Computed values

Calculations on MgGeN2 [R-3m] with PBE0@PBE yield a calculated bandgap of 4.38 eV. When MgGeN2 (Pna21) is measured, the band gap is 4.28 eV (film, optical transmittance).
Calculations on zinc blende InP [F-43m] (biaxial ε_∥ = -0.75%, (111) plane) with GW (G0W0@PBE) yield a calculated minimum direct band gap of 1.206 eV. As measured, unstrained InP (zincblende, F-43m) has a band gap of 1.34 eV (300 K).
With GGA-PBEsol, we obtain for Pt2In3 [P-3m1] a ρ_0 × λ (∥ c) of 28.02 10⁻¹⁶ Ω m².
Calculations on ScGaN2 [R-3m] with GGA-PBEsol yield a lowest optical phonon frequency at Γ (imaginary shown as negative) of 134.7 cm-1, a mean κ_lat (T = 300 K) of 10.38 W/m·K, an in-plane (⊥ c) lattice thermal conductivity at 300 K of 11.15 W/m·K, a lattice thermal conductivity parallel to c (300 K) of 8.834 W/m·K and a mean phonon thermal conductivity κ_ph at 300 K, excluding phonon-isotope scattering of 10.43 W/m·K.
Calculations on ZrWC [P3m1] with WC yield a ΔE_f of -0.39 eV atom⁻¹.
Calculations on Nb4CN2 [I4/mmm] with GGA-PBEsol (remark: without LO-TO splitting) yield a top zone-centre optical mode of 700 cm-1.
With AM05, we obtain for w-BN [P63mc] (+2.25% shear strain between [11-20] and [0001]) a directionally averaged hole effective mass (harmonic mean) of 0.686 m₀, a strain energy per atom of 3.104 meV atom⁻¹ and a σ_shear of 7.473 GPa.
Calculations on zinc-blende ZnSe [F-43m] (at 1 GPa) with GGA-PBE yield an arithmetic mean of the Voigt and Reuss shear moduli of 27.14 GPa, a polycrystalline Young's modulus (Hill) of 70.93 GPa, an elastic constant C11 of 83.79 GPa, an elastic constant C12 of 49.91 GPa and an elastic constant C44 of 37.21 GPa. In the lab, ZnSe (F-43m) at ambient pressure shows a shear modulus of 29 GPa (polycrystal, 298 K), a Young's modulus of 70.3 GPa (polycrystal, CVD) and a C44 of 44.1 GPa (298 K). In the lab, ZnSe (cubic, F-43m) at ambient pressure shows a C12 of 48.8 GPa (293 K). In the lab, ZnSe (zinc blende, F-43m) at ambient pressure shows a C11 of 87.2 GPa.